crystal, space group, case, theory, remark, result, measured
Co2Ag, I4/mcm, on the lattice of Co2Cu, DFT-PBE, -, density of states within about 0.2 eV of the Fermi level 0.944 states/eV per atom; spin polarisation near the Fermi level -69.61 %; largest spin moment on one atom 1.565 μB, -
Co2Au2In3Al3, Pm, +1.2% biaxial strain in the (001) plane, DFT (LDA), -, "energy relative to the unstrained cell 2.513 meV/atom; mean in-plane stress, positive in tension 2.066 GPa", -
KCuAs, P63/mmc, -, DFT-PBEsol, doubtful, density of states within about 0.2 eV of the Fermi level 0.688 states/eV per atom, -
InAlPAs, R3m, +2% biaxial strain in the (10-10) plane, RPBE, -, theoretical smallest direct gap 0.594 eV, -
MgPbO2, P4mm, on the lattice of MgSnO2, DFT (LDA), -, hole mass (harmonic mean over directions) 1.023 m_e, -
EuFeCo3C (europium iron cobalt carbide), P6/mmm, -, PBE+U, -, largest spin moment on one atom 6.720 μB, -
InAlP2 (indium aluminum phosphide), P-4m2, "+2% biaxial strain in the (001) plane, other dimensions held", PET-OMAD-S (machine-learned potential), -, "energy relative to the unstrained cell 8.916 meV/atom; mean in-plane stress, positive in tension 3.014 GPa", -
RbYCuN2, P-4m2, -, SevenNet-0 (machine-learned potential), -, lowest optical phonon at the zone centre (negative if imaginary) -231.5 cm⁻¹, -
Ge3Si, R3m, -3% biaxial strain in the (10-10) plane, DFT-PBEsol, doubtful: the gap is so narrow that the bands may be inverted, hole mass (harmonic mean over directions) 0.098 m_e, -
In3BP2As2, Cm, -, DFT-r2SCAN, doubtful: it includes the strain energy of another functional's geometry, energy of formation -0.1 eV per atom, -
Au3Ag3Sn2 intermetallic, Pmm2, +0.8% uniaxial strain along [010], DFT-PBEsol, -, lattice constant a 3.020 Å; lattice constant b 9.473 Å; lattice constant c 5.291 Å; density 12.63 g/cm³; mean distance to the nearest neighbour 2.893 Å; shortest distance from Ag to its first shell of neighbours 2.841 Å, -
TiSi2-type TiGe2, -, -, PET-OMAD-S (machine-learned potential), -, volume 15 Å³ per atom, volume 15.97 Å³/atom (diffraction)
YSc4N5, R-3m, +0.8% biaxial strain in the (10-10) plane, DFT-PBEsol, -, lattice constant a 3.212 Å; lattice constant c 39.69 Å; density 4.731 g/cm³; mean distance to the nearest neighbour 2.263 Å; shortest distance from Y to its first shell of neighbours 2.359 Å; longest distance from Y to its first shell of neighbours 2.366 Å, -
TiSnTeSSe2, -, "2D form, +1% biaxial strain in its plane", DFT-HSE06, "doubtful: the step to a band edge, which was taken from another method's bands, may not hold here", ionization potential 6.0 eV, -
TaW4CN4, P-6m2, -, DFT-PBE, -, lattice constant a 2.905 Å; lattice constant c 14.39 Å; density 15.54 g/cm³; mean distance to the nearest neighbour 2.201 Å; shortest distance from Ta to its first shell of neighbours 2.228 Å; longest distance from Ta to its first shell of neighbours 2.228 Å, -
Si7C, P-43m, +2% uniaxial strain along [001], LAK, -, density of states within about 0.2 eV of the Fermi level 0.012 states/eV per atom, -
InGaTe3, P63/mmc, -, PET-MAD-S 1.6+D3(BJ) (machine-learned potential), -, volume 32 Å³ per atom, -
Al2Cu, I4/mmm, "+2% uniaxial strain along [100], other dimensions held", DFT-PBEsol, -, mean distance to the nearest neighbour 2.617 Å; shortest distance from Al to its first shell of neighbours 2.617 Å; longest distance from Al to its first shell of neighbours 2.936 Å, -
La2GeBr2, R-3m, on the lattice of La2GeI2, MACE-MPA-0+D3(BJ) (machine-learned potential), -, shear modulus (Hill average) 6.35 GPa; Young's modulus (Hill average) 15.92 GPa; elastic constant C11 50.02 GPa; elastic constant C12 17.16 GPa; elastic constant C13 1.46 GPa; elastic constant C33 5.72 GPa, -
Ga4Se3S, P3m1, -, PBE+D2, -, mean electron mass 0.14 electron masses, -
Sc3GaN4, P4/mmm, -, DFT-r2SCAN, -, elastic constant C33 386.6 GPa; elastic constant C44 169.7 GPa; Poisson's ratio (Hill average) 0.205; longitudinal speed of sound in a polycrystal 9.208 km/s; transverse speed of sound in a polycrystal 5.612 km/s; elastic Debye temperature 828.5 K, -
InSc2AlN4, P3m1, -, DFT-PBE, -, theoretical smallest direct gap 1.940 eV, -
Sc2YN3 (scandium yttrium nitride), P-3m1, -, DFT-PBE, -, volume 13 Å³ per atom, -
HfSiO4, P-4m2, -, GW (G0W0 from PBE), -, theoretical band gap 3.6 eV, HfSiO4 (amorphous): band gap 6.0 eV